DFT results

With HSE06@PBE, we obtain for ordered Ga0.25Al0.75N [P-4m2, tetragonal] (pressurized to 15 GPa) a theoretical minimum direct energy gap of 4.682 eV. Measurements on Ga0.25Al0.75N (alloy, wurtzite, P63mc) find a band gap of 5.25 eV (film, 300 K, deep-UV photoluminescence). With GGA-PBEsol, we obtain for Mg3ZnTe4 [Cmmm] (+1.5% uniaxial strain along [001]) an E_strain of 1.245 meV per atom and an axial stress under uniaxial loading (tensile positive) of 1.068 GPa. With GGA-PBEsol, we obtain for Ba2PbGeF12 [C2/m, monoclinic] (ε_[010] = -1.5%, uniaxial) a d_max from Ge to its first coordination shell of 1.826 angstrom and an average lateral strain of 0.492 %. With PET-OMat-S (machine-learned potential), we obtain for ordered Ge0.2Si0.8C [Cm, monoclinic] ((100) biaxial strain, ε = +1.5%) an E_strain of 5.090 meV per atom and a mean biaxial stress (tension positive) of 4.905 GPa. With r2SCAN+rVV10, we obtain for NaCsSe [P4/nmm] a theoretical minimum direct energy gap of 2.018 eV. With GGA-PBE, we obtain for wurtzite AlN [P6_3mc, hexagonal] (ε_[0001] = -1.6%, uniaxial) a hole effective mass (harmonic mean over directions) of 0.669 m_e, an E_strain of 2.821 meV per atom and an axial stress under uniaxial loading (tensile positive) of -4.819 GPa. With GGA-PBEsol, we obtain for Fe5Pt3 [Im-3m] a net magnetic moment μ of 1.97 Bohr magnetons per atom. With GGA-PBEsol, we obtain for ordered Ba0.5Sr0.5H2 [P4/mmm, tetragonal] a bulk modulus B_0 of 34 GPa. With r²SCAN, we obtain for InAlPSb [P3m1, trigonal] ((10-10) biaxial strain, ε = -0.8%) a cell length c of 7.020 angstrom, a mass per unit volume of 4.532 g/cm³, a ⟨d_NN⟩ of 2.550 angstrom, a shortest Al–neighbor distance in the first coordination shell of 2.504 angstrom, a d_max from Al to its first coordination shell of 2.644 angstrom and a relative change in the (10-10) interplanar spacing of 0.589 %. Calculations on GeMoCSn [Pmm2, orthorhombic] with GGA-PBEsol yield a length of lattice vector a of 3.479 angstrom, a cell parameter along the b axis of 3.584 angstrom, a cell length c of 6.029 angstrom, a mass per unit volume of 6.612 g/cm³ and a ⟨d_NN⟩ of 2.160 angstrom. Calculations on Co3NiSi8 [I4/mmm, tetragonal] (ε_[110] = -0.75%, uniaxial) with GFN1-xTB (tight binding) yield an E_strain of 0.235 meV per atom and an axial stress under uniaxial loading (tensile positive) of -0.684 GPa. Calculations on TiNbCl6 [Fm-3m] (at 1 GPa) with AM05 yield an average DOS within approximately ±0.2 eV of the Fermi level of 0.614 states/eV per atom. With GGA-PBEsol, we obtain for ordered Sn0.5Ge0.5Te [R-3m, rhombohedral] ((0001) biaxial strain, ε = +3.6%) (remark: without LO-TO splitting) an ω_max(Γ) of 130 cm^-1. Calculations on AgCuPt [P3m1] with EAM (force field) yield a wavenumber of the lowest-lying optical phonon at the Brillouin zone centre (negative if imaginary) of 64.37 cm^-1. Calculations on ordered Sc0.5In0.5N [R-3m, rhombohedral] (ε_[0001] = +1.5%, uniaxial) with GGA-PBE yield an average lateral strain of -0.273 %. Calculations on ordered Sn1.5Ge1.5N4 [R-3m, rhombohedral] with MACE-MPA-0 (machine-learned potential) yield a G_H of 102.0 GPa, an E_VRH of 257.3 GPa, a stiffness matrix element C11 of 320.7 GPa, a stiffness matrix element C12 of 106.8 GPa, a stiffness matrix element C13 of 104.7 GPa and a stiffness matrix element C33 of 349.8 GPa. Calculations on TiMoCN [Cm, monoclinic] ((001) biaxial strain, ε = -1.2%) with GGA-PBEsol yield a d_max from C to its first coordination shell of 2.138 angstrom and a relative change in the (001) interplanar spacing of 0.648 %. With GGA-PBE, we obtain for CaAg [Cmcm, orthorhombic] ((001) biaxial strain, ε = +1%) a V/N of 27.7 A^3/atom. Measurements on unstrained CaAg (Cmcm) find a volume of 27.05 Å³/atom (diffraction). With MACE-MPA-0 (machine-learned potential), we obtain for ilmenite CoTiO3 ((10-10) biaxial strain, ε = -3%) an E_strain of 15.46 meV per atom and a mean biaxial stress (tension positive) of -7.638 GPa. With r²SCAN, we obtain for ordered InP0.5As0.5 [P3m1, trigonal] a V/N of 27.0 A^3/atom. Calculations on TiTa [Cmmm, orthorhombic] with PET-OMAD-S (machine-learned potential) yield a wavenumber of the lowest-lying optical phonon at the Brillouin zone centre (negative if imaginary) of 14.98 cm^-1. Calculations on an atomically thin sheet of GeSSe (+3% in-plane biaxial strain) with LDA (remark: without LO-TO splitting) yield an ω_max(Γ) of 360 cm^-1. With r²SCAN, we obtain for SrGa2P2 [P6_3/mmc, hexagonal] a G_H of 53.48 GPa, an E_VRH of 127.3 GPa, a stiffness matrix element C11 of 142.2 GPa, a stiffness matrix element C12 of 31.56 GPa and a stiffness matrix element C13 of 32.61 GPa. Calculations on ordered Hg0.5Zn0.5Se [P3m1, trigonal] with MACE-MPA-0+D3(BJ) (machine-learned potential) (remark: without LO-TO splitting) yield an ω_max(Γ) of 202 cm^-1. With rVV10, we obtain for Al2Ge2O5 [P-3m1, trigonal] a mass per unit volume of 4.500 g/cm³, a ⟨d_NN⟩ of 2.087 angstrom, a length of lattice vector a of 3.020 angstrom, a cell length c of 13.04 angstrom and an avg. NN distance at the Al site (3 neighbors) of 1.856 angstrom. With GGA-PBEsol, we obtain for an atomically thin sheet of CrGaS2Br2 (remark: doubtful) a CBM depth below vacuum of 5.41 eV. With r²SCAN, we obtain for Li2CdGe [Fm-3m] (remark: doubtful) an average band velocity magnitude at E_F of 8.569 10⁵ m/s. Calculations on NbNiAl2 [I4/mmm, tetragonal] with GGA-PBE (remark: without LO-TO splitting) yield an ω_max(Γ) of 324 cm^-1. Calculations on SnSiGeAs4 [P2] (-1.5% biaxial strain in the (001) plane) with HSE06 yield a theoretical minimum direct energy gap of 0.269 eV. With TPSS, we obtain for BaSrTi2O6 [Fm-3m, cubic] a theoretical bandgap of 1.84 eV. Experimentally, Ba0.5Sr0.5TiO3 (alloy, Pm-3m) has an optical gap of 3.2 eV (film, spin-coated at 8000 rpm on Si, annealed at 850 C, Tauc plot from reflectance). Calculations on pyrite CuS2 (input structure: Pa-3) with SevenNet-l3i5 (machine-learned potential) (remark: doubtful: it includes the strain energy of another functional's geometry) yield a formation energy of -0.10 eV atom⁻¹. Calculations on SiGe5N8 [I-4] (+0.75% biaxial strain in the (001) plane) with GGA-PBEsol yield a relative change in the (001) interplanar spacing of -0.852 %.